DFT results

- plutonium(III) fluoride [P6_3/mmc]: mBEEF net magnetic moment μ 1.25 μ_B/atom
- Fe5Pt4Mn [P4/mmm]: BEEF-vdW net magnetic moment μ 1.86 μ_B/atom
- YTi2BiO6 [I4mm]: DFT (r2SCAN) net magnetic moment μ 0.17 μ_B/atom
- MnPd2Al4 [R-3m]: hybrid DFT (HSE06) net magnetic moment μ 0.54 μ_B/atom
- manganese mononitride [I4/mmm], biaxial ε∥ = -2%, (100) plane: mBEEF net magnetic moment μ 0.00 μ_B/atom
- Na2Mn3Cl8 [R-3m], parallel (FM) spin order: AM05 net magnetic moment μ 1.15 μ_B/atom
- Co2NiAl5 [R-3m], pressurized to 1.5 GPa: DFT (PBEsol) net magnetic moment μ 0.38 μ_B/atom
- L10 NiFe [P4/mmm], +2.25% shear strain between [001] and [100]: PBEsol+SOC net magnetic moment μ 1.57 μ_B/atom; vs experiment: unstrained Fe0.5Ni0.5 (alloy, Fm-3m): saturation moment per atom 1.65 μB (magnetisation)
- Ir3Co [Imm2], magnetic moments in a 120° spiral: DFT (LDA) net magnetic moment μ 0.00 μ_B/atom
- GdNiAl4Ge2 [R-3m]: DFT (PBEsol) net magnetic moment μ 0.87 μ_B/atom; vs experiment: saturation moment per atom 0.8413 μB (polycrystal, in a saturating field, 3 K, VSM magnetisation at 80 kOe)
- Sr3MnFeO7 [I4mm]: r2SCAN+rVV10 net magnetic moment μ 0.57 μ_B/atom
- CsCrSe2 [R-3m]: PBEsol+SOC net magnetic moment μ 0.75 μ_B/atom
- SrRuCoO6 [P-31m]: DFT (PBEsol) net magnetic moment μ 0.20 μ_B/atom
- FeCo9Pt2 [P3m1], biaxial ε∥ = +3%, (11-20) plane: AM05 net magnetic moment μ 1.55 μ_B/atom
- MnIr2Si [Fm-3m]: TPSS net magnetic moment μ 1.26 μ_B/atom
- VFe3 [I4/mmm]: WC (remark: doubtful) net magnetic moment μ 1.37 μ_B/atom
- WCo5 [Cmmm]: DFT (r2SCAN) net magnetic moment μ 1.00 μ_B/atom
- Pt5CoAl4 [P4/mmm]: DFT (r2SCAN) net magnetic moment μ 0.22 μ_B/atom
- Sc2Fe2CoAl [C2/m]: DFT (PBEsol) net magnetic moment μ 0.54 μ_B/atom
- Pu3Pb [P4mm]: DFT (r2SCAN) net magnetic moment μ 0.00 μ_B/atom
- CuFeO2 [C2/m]: LDA+U net magnetic moment μ 0.00 μ_B/atom; vs experiment: CuFeO2 (delafossite, rhombohedral, R-3m): saturation moment per atom 1.25 μB (powder, in a saturating field, 8 K, pulsed-field magnetization)
- manganese fluorotitanate [Fm-3m]: TASK net magnetic moment μ 0.62 μ_B/atom
- FeNi2B [Pnma], +1.5% (001) biaxial strain, out-of-plane dimension fixed: DFT (PBEsol) net magnetic moment μ 0.70 μ_B/atom
- LaFe2Ga [P63/mmc]: MGGAC net magnetic moment μ 0.95 μ_B/atom
- Sr2FeO4 [I4/mmm], up-up-down-down spin configuration: LDA+U net magnetic moment μ 0.00 μ_B/atom
- BaEuCu2Se2F2 [P4mm], biaxial ε∥ = +2%, (001) plane: hybrid DFT (HSE06) net magnetic moment μ 0.88 μ_B/atom
- trirutile Ta2VO6, biaxial ε∥ = +1%, (001) plane: EV93 (remark: not the ground state) net magnetic moment μ 0.33 μ_B/atom
- MnPbF6 [P-1], at the lattice parameters of MnSnF6: HSEsol net magnetic moment μ 0.00 μ_B/atom
- Zr2MnFeIr2Al2 [P-4m2]: rVV10 net magnetic moment μ 0.11 μ_B/atom
- Cs2InCrBr6 [Fm-3m]: r2SCAN50 (remark: not the ground state) net magnetic moment μ 0.30 μ_B/atom
- InMgTiCl6 [P312], at the lattice parameters of InCdTiCl6: optB86b-vdW net magnetic moment μ 0.11 μ_B/atom
- IrPtCo6Si4 [Pm], -0.5% biaxial strain in the (001) plane: DFT (PBEsol) net magnetic moment μ 0.19 μ_B/atom